DFT results

formula  space group  case  functional  remark  result  experimental value
MgHfPtPd intermetallic  F-43m  -  r²SCAN  -  average DOS within approximately ±0.2 eV of the Fermi level 0.492 states/eV per atom; average Fermi velocity 6.582 10⁵ m/s; orientationally averaged unscreened plasma frequency 5.861 eV; product of resistivity and electron mean free path, averaged over directions 9.853 10⁻¹⁶ Ω m²  -
Cu2ZrSiGe  Cmcm  -  HSE06  -  average DOS within approximately ±0.4 eV of the Fermi level 0.228 states/eV per atom; arithmetic mean of the Voigt and Reuss shear moduli 56.38 GPa; polycrystalline Young's modulus (Hill) 149.0 GPa; highest Gamma-point phonon wavenumber of the calculated cell 445.9 cm^-1; mixing energy relative to ZrCu2Si2 and ZrCu2Ge2 in the I4/mmm structure 5.558 meV atom⁻¹; VRH Poisson's ratio 0.321  -
PN2F5  Immm  -  r2SCAN+D3(BJ)  -  electron effective mass m* 1.35 m₀  -
CdSnS2 (cadmium tin sulfide)  C2/m  -  CHGNet 0.3.0 (machine-learned potential)  -  mean atomic volume 22.9 Å³/atom  -
YAuCu intermetallic  I4mm  -  PET-OMAD-S (machine-learned potential)  -  arithmetic mean of the Voigt and Reuss shear moduli 32.31 GPa; polycrystalline Young's modulus (Hill) 87.42 GPa; elastic stiffness c11 120.5 GPa; elastic stiffness c12 76.53 GPa; elastic stiffness c13 86.54 GPa; elastic stiffness c33 169.9 GPa  -
B19 TiPt  Pmma  +1% biaxial strain in the (001) plane  MACE-MPA-0 (machine-learned potential)  without LO-TO splitting  highest phonon wavenumber at q = 0 (without LO–TO splitting) 210 cm^-1  -
NaAlP2Se4S2  P1  -  rVV10  -  B_0 27 GPa  -
Hg2ZnSeTe2  Imm2  -3.6% uniaxial strain along [100]  PBEsol  -  total energy per atom referenced to zero strain 5.979 meV atom⁻¹; tension-positive uniaxial stress -1.768 GPa  -
Rb3BAs2  C2/c  at 3 GPa  PBEsol0  -  calculated minimum direct energy gap 3.062 eV  -
SiSe2  Ibam  -  HSE06+D3  -  mean atomic volume 30.0 Å³/atom  volume 28.28 Å³/atom (diffraction)
Na2NiZnO4 (sodium nickel zinc oxide)  P2/m  uniaxial strain ε = +2.4% along [100]  r²SCAN  -  mean atomic volume 10.2 Å³/atom  -
LuScTi2O7 (lutetium scandium titanium oxide)  C2  -  r²SCAN  -  mean atomic volume 13.6 Å³/atom  -
MoVSi2C4  P3m1  -  LDA  -  calculated band gap E_g 0.00 eV  -
Zn3Al2O6 (zinc aluminum oxide)  R3m  -  PBEsol  -  B_0 177 GPa  -
Sc3AgGa2  P4/mmm  -  HSE06  -  calculated band gap E_g 0.00 eV  -
Al2S2Se  I41md  -  PBEsol  -  electron effective mass m* 0.36 m₀  -